ordered Hg₀.₂Cd₀.₈S (#82)
functional: r2SCAN+rVV10
shear modulus: 15 GPa
Young modulus: 43 GPa

CoMoNiS₄ (#25)
functional: r2SCAN+rVV10
average volume per atom: 15.7 Å³/atom

Sr3VO6 (Cmc21)
functional: r²SCAN
density: 4.08 g/cc
E_compound − E_competing phases: 79 meV/atom
atomization energy per atom: 5.58 eV atom⁻¹

In₂O₄Sn (#14)
functional: r2SCAN+rVV10
E_f: -1.74 eV atom⁻¹

BeNa₂O₂ (#72)
functional: the RPA on the volume (on PBEsol's orbitals)
volume in the random-phase approximation: 10.18 Å³/atom
lab value: BeNa2O2 (P21): volume = 11.89 Å³/atom (diffraction)

Ca₂GeMnO₆ (#14)
functional: r²SCAN
E_f: -2.55 eV atom⁻¹

MoTcP2 (P-6m2)
functional: a learned potential, quasi-harmonic to first order, on a structure that the potential relaxed and DFT didn't
mean linear thermal expansivity at 300 K calculated with a machine-learned force field (MLFF): 5.5 ×10⁻⁶ K⁻¹
linear thermal expansivity α averaged over 300–1000 K with a machine-learned force field: 6.2 ×10⁻⁶ K⁻¹
average Grüneisen parameter at 300 K from a machine-learning potential: 1.50
constant-volume temperature derivative of pressure at 300 K from a machine-learned force field: 3.75 MPa/K
a-axis CTE at 300 K (MLIP): 5.5 ×10⁻⁶ K⁻¹
MLIP-predicted axial thermal expansion coefficient αb at 300 K: 5.5 ×10⁻⁶ K⁻¹

Au₅FGe₃ (#11)
functional: r²SCAN
average volume per atom: 19.0 Å³/atom